Simulation summary

2H-zinc(II) sulfide by r²SCAN → cell volume per atom 19.6 Å^3/atom [observed: volume 19.81 Å³/atom (diffraction)]
NaGa4 [I4/mmm] by MACE-MPA-0 (machine-learned potential) → cell volume per atom 21.0 Å^3/atom [observed: volume 19.96 Å³/atom (diffraction)]
Pb2GaTaN4 [P4mm], at 9 GPa by GGA-PBEsol → lattice parameter a 3.824 Å, lattice parameter c 7.531 Å, ρ_calc 10.88 g/cc, average nearest-neighbor distance ⟨d_NN⟩ 2.024 Å, d_min(Pb–first shell) 2.206 Å, longest Pb bond length in the first coordination shell 2.338 Å
Si2CGe [P3m1], +0.5% biaxial strain in the (0001) plane by GGA-PBEsol → density of states N(E) averaged over approximately E_F ± 0.4 eV 0.186 states/eV per atom, energy relative to the unstrained structure 0.402 meV per atom, mean in-plane normal stress in the tension-positive convention 1.082 GPa